Simulation summary

## TiNb$_4$VN$_6$ in Pmm2, no. 25, under 12 GPa
r²SCAN results
lattice constant a: 3.016 Å
lattice constant b: 4.298 Å
lattice constant c: 9.154 Å
density: 7.760 g/cm³
mean distance to the nearest neighbour: 2.117 Å
shortest distance from V to its first shell of neighbours: 2.062 Å

## Sn$_3$SSe$_2$ in P$\bar{3}$m1, no. 164, under 1.5 GPa
GGA-PBEsol results
lattice constant a: 4.122 Å
lattice constant c: 10.07 Å
density: 6.121 g/cm³
mean distance to the nearest neighbour: 2.898 Å
shortest distance from Se to its first shell of neighbours: 2.939 Å
longest distance from Se to its first shell of neighbours: 2.942 Å

## CuAu-ordered AlGaN$_2$
GGA-PBEsol results
lattice constant a: 3.142 Å
lattice constant c: 4.424 Å
density: 4.741 g/cm³
mean distance to the nearest neighbour: 1.909 Å
shortest distance from Al to its first shell of neighbours: 1.895 Å
longest distance from Al to its first shell of neighbours: 1.895 Å

## Al$_2$AsSb in P3m1, no. 156
GGA-PBE results
lattice constant a: 4.219 Å
lattice constant c: 6.955 Å
density: 3.883 g/cm³
mean distance to the nearest neighbour: 2.545 Å
shortest distance from Al to its first shell of neighbours: 2.496 Å
longest distance from Al to its first shell of neighbours: 2.696 Å

## BaSrSb$_4$O$_{12}$ in P2/m, no. 10, (001) in-plane biaxial strain of -2.25%
GGA-PBE results
lattice constant a: 5.253 Å
lattice constant b: 9.101 Å
lattice constant c: 5.796 Å
density: 5.417 g/cm³
mean distance to the nearest neighbour: 2.075 Å
shortest distance from Ba to its first shell of neighbours: 2.670 Å

## LaSb2AlO6 in R3, at 7.5 GPa
GGA-PBEsol results
lattice constant a: 5.771 Å
lattice constant c: 13.27 Å
density: 6.579 g/cm³
mean distance to the nearest neighbour: 2.012 Å

## CdSnO$_2$ in P4mm, no. 99
PBE+D3(BJ) results
remark: doubtful
lattice constant a: 3.968 Å

## HfZr$_2$TiO$_8$ in Pmm2, no. 25, under 10 GPa
DFT-LDA results
lattice constant a: 3.456 Å
lattice constant b: 6.906 Å
lattice constant c: 4.987 Å
density: 7.489 g/cm³
mean distance to the nearest neighbour: 1.981 Å
shortest distance from Zr to its first shell of neighbours: 1.979 Å

## In$_4$NAs$_3$ in Pmm2, no. 25, (010) in-plane biaxial strain of +2%
DFT-LDA results
lattice constant a: 4.135 Å
lattice constant b: 8.116 Å
lattice constant c: 5.811 Å
density: 5.944 g/cm³
mean distance to the nearest neighbour: 2.398 Å
shortest distance from As to its first shell of neighbours: 2.571 Å

## SrCl2 in Pnnm
r²SCAN results
lattice constant a: 6.604 Å
lattice constant c: 4.474 Å
density: 2.666 g/cm³
mean distance to the nearest neighbour: 2.897 Å
shortest distance from Sr to another atom: 2.897 Å
experiment: SrCl2 (cubic, Fm-3m): density = 3.05 g/cm³

## HfSi$_5$N$_8$ in I$\bar{4}$, no. 82
GGA-PBEsol results
lattice constant a: 6.679 Å
lattice constant c: 6.586 Å
density: 4.871 g/cm³
mean distance to the nearest neighbour: 1.758 Å

## beta-BiI in C2/m, -0.5% biaxial strain in the (100) plane
r2SCAN+D3(BJ) results
lattice constant a: 14.90 Å
lattice constant b: 4.356 Å
lattice constant c: 10.55 Å
density: 6.868 g/cm³
mean distance to the nearest neighbour: 3.079 Å
shortest distance from I to its first shell of neighbours: 3.109 Å
experiment: BiI (beta, monoclinic base-centred, C2/m): a = 14.353, b = 4.423, c = 10.476 Å (single crystal, 296 K, single-crystal X-ray diffraction, on the paper's own axes)

## GeBiSbTe4 in I-4m2
GGA-PBEsol results
lattice constant a: 6.067 Å
lattice constant c: 11.89 Å
density: 6.934 g/cm³
mean distance to the nearest neighbour: 2.984 Å

## MgZn in Pmma, no. 51
GGA-PBE results
lattice constant a: 4.669 Å
lattice constant b: 3.133 Å
lattice constant c: 4.919 Å
density: 4.140 g/cm³
mean distance to the nearest neighbour: 2.848 Å

## YScGaN$_3$ in P3m1, no. 156, (0001) in-plane biaxial strain of -0.75%
GGA-PBE results
lattice constant a: 3.243 Å
lattice constant c: 7.806 Å
density: 5.735 g/cm³
mean distance to the nearest neighbour: 2.255 Å
shortest distance from Sc to its first shell of neighbours: 2.242 Å
longest distance from Sc to its first shell of neighbours: 2.294 Å

## NbMoN$_2$ in P3m1, no. 156, under 2 GPa
GGA-PBE results
lattice constant a: 3.117 Å
lattice constant c: 5.976 Å
density: 7.165 g/cm³
mean distance to the nearest neighbour: 1.964 Å
shortest distance from N to its first shell of neighbours: 1.948 Å
longest distance from N to its first shell of neighbours: 2.081 Å

## In5AlP6 in Pm
GGA-PBE results
lattice constant a: 7.199 Å
lattice constant b: 4.158 Å
lattice constant c: 10.18 Å
density: 4.286 g/cm³
mean distance to the nearest neighbour: 2.509 Å
β of the conventional cell: 90.00 °

## Ge$_3$BiGaTe$_6$ in R3m, no. 160, (0001) in-plane biaxial strain of +2.4%
rev-vdW-DF2 results
lattice constant a: 4.296 Å
lattice constant c: 60.58 Å
density: 6.492 g/cm³
mean distance to the nearest neighbour: 2.920 Å
shortest distance from Ge to its first shell of neighbours: 2.852 Å
longest distance from Ge to its first shell of neighbours: 3.170 Å

## Ag2MgHgAs2S6 in P1, +0.75% uniaxial strain along [100]
r²SCAN results
lattice constant a: 6.604 Å
lattice constant b: 6.569 Å
lattice constant c: 7.746 Å
density: 4.859 g/cm³
mean distance to the nearest neighbour: 2.350 Å
shortest distance from S to its first shell of neighbours: 2.238 Å

## M'-LuTaO$_4$, under 5 GPa
GGA-PBE results
lattice constant a: 5.069 Å
lattice constant b: 5.389 Å
lattice constant c: 5.250 Å
density: 9.781 g/cm³
mean distance to the nearest neighbour: 1.976 Å
experiment: LuTaO4 (M'-type fergusonite, P2/a, P2/c): a = 5.237, b = 5.424, c = 5.058 Å (ceramic, P2/a setting, powder XRD, on the paper's own axes); LuTaO4 (phase not stated) at ambient pressure: density = 9.75 g/cm³

## TaNb5N6 in Pmm2
GGA-PBEsol results
lattice constant a: 2.933 Å
lattice constant b: 8.577 Å
lattice constant c: 5.079 Å
density: 9.483 g/cm³
mean distance to the nearest neighbour: 2.211 Å

## Ti$_4$VCN$_4$ in R3m, no. 160, (0001) in-plane biaxial strain of +0.75%
GGA-PBE results
lattice constant a: 3.022 Å
lattice constant c: 36.49 Å
density: 5.357 g/cm³
mean distance to the nearest neighbour: 2.118 Å
shortest distance from N to its first shell of neighbours: 2.095 Å
longest distance from N to its first shell of neighbours: 2.155 Å

## Bi$_2$RuFeO$_6$ in R3, no. 146, (0001) in-plane biaxial strain of +2.4%
GGA-PBE results
remark: not the ground state
lattice constant a: 5.799 Å
lattice constant c: 13.39 Å
density: 8.574 g/cm³
mean distance to the nearest neighbour: 2.102 Å
shortest distance from Fe to its first shell of neighbours: 2.000 Å
longest distance from Fe to its first shell of neighbours: 2.205 Å

## Zn$_2$SSe in P$\bar{4}$m2, no. 115, uniaxially strained by +1.2% along [001]
GGA-PBE results
lattice constant a: 3.938 Å
lattice constant c: 5.655 Å
density: 4.578 g/cm³
mean distance to the nearest neighbour: 2.403 Å
shortest distance from Se to its first shell of neighbours: 2.467 Å
longest distance from Se to its first shell of neighbours: 2.467 Å